DFT results

Si5C2N4 [P63cm], (11-21) surface by r2SCAN meta-GGA (remark: may be polar) → surface energy 3.3 J/m²
BiAl₄Sn₃P₄S₂₀Br [P1, no. 1] by r2SCAN+rVV10 → volume 26 Å³ per atom
ordered Hf₀.₅Zr₀.₅Os [Fm-3m, no. 225], spin-orbit: if heavy by the bands' velocities (r2SCAN, with PBEsol's spin-orbit correction) → plasma energy in r2SCAN, with any correction for spin-orbit coupling 3.96 eV
DyRhGa₅ [P4/mmm, no. 123] by r2SCAN meta-GGA → formation energy -0.6 eV per atom
Sc₂WC₃ [C2/m, no. 12], (131) facet by r2SCAN meta-GGA → work function 4.0 eV
Mg6As3P [P-3m1], temperature: 900, bands: hse06, doping: 19 by Boltzmann transport with scattering in proportion to the density of states (r2SCAN's bands fitted to HSE06's, with spin-orbit coupling) → Seebeck coefficient with 10¹⁹ electrons per cm³ at 900 K, with scattering in proportion to the density of states -369 μV/K, Seebeck coefficient with 10¹⁹ holes per cm³ at 900 K, with scattering in proportion to the density of states 306 μV/K
Cs₃KPd₂C₄ [Cm, no. 8], temperature: 300 by Boltzmann equation in PET-MAD, on a structure that the potential relaxed and DFT didn't → share of the lattice thermal conductivity that is tunnelling between modes at 300 K by the Boltzmann equation in a learned potential 12.09 %, share of the heat-carrying phonons' scattering that is by four-phonon collisions at 300 K by the Boltzmann equation in a learned potential 16.7 %, free path beyond which half of the heat is carried at 300 K by the Boltzmann equation in a learned potential 6.3 nm, lattice thermal conductivity along a at 300 K by the Boltzmann equation in a learned potential 0.52 W/(m K), lattice thermal conductivity along b at 300 K by the Boltzmann equation in a learned potential 0.52 W/(m K), lattice thermal conductivity along c at 300 K by the Boltzmann equation in a learned potential 4.92 W/(m K)
ordered InAs₀.₅P₀.₅ [P-4m2, no. 115] by perturbation theory (r2SCAN) → electronic permittivity, as AMSET was given it 11.0
TcAlSi [P4/nmm, no. 129] by HSE06 hybrid DFT → least vertical distance from the electrons' band to the next, near its edge, in HSE06, up to 5 eV 1.45 eV
ordered FeSe₁.₅S₀.₅ [Pc, no. 7] by r2SCAN+rVV10 → volume 16 Å³ per atom
beryllium silicate [Pc, no. 7] by HSE06 hybrid DFT → calculated band gap 8.0 eV [observed: Be2SiO4 (R-3): band gap = 8.5 eV (single crystal, 300 K, estimate from VUV reflection and luminescence excitation spectra)]
V₂Mn₅Co₂Al₃ [I4mm, no. 107] by r2SCAN meta-GGA → formation energy -0.4 eV per atom
Ca₃Al₂Ge₃O₁₂ [I4₁/acd, no. 142] by G0W0@r2SCAN (with r2SCAN's spin-orbit coupling added) → calculated least direct gap by G0W0 with spin-orbit coupling 6.45 eV, calculated excess of the least direct gap over the band gap by G0W0 with spin-orbit coupling 0.00 eV
(C₂H₆)(CH₄)(HCl)₂(PCl₂F) [P-1, no. 2], (010) facet by r2SCAN+rVV10 → surface energy 0.1 J/m²
CsHgGaTe₃ [C2/c, no. 15] by HSE06 hybrid DFT → calculated least direct gap 1.70 eV
cerium nitride [P6₃mc, no. 186] by r2SCAN meta-GGA (remark: the magnetic order is undecided) → largest atomic moment 0.73 μB, magnetisation 0.30 T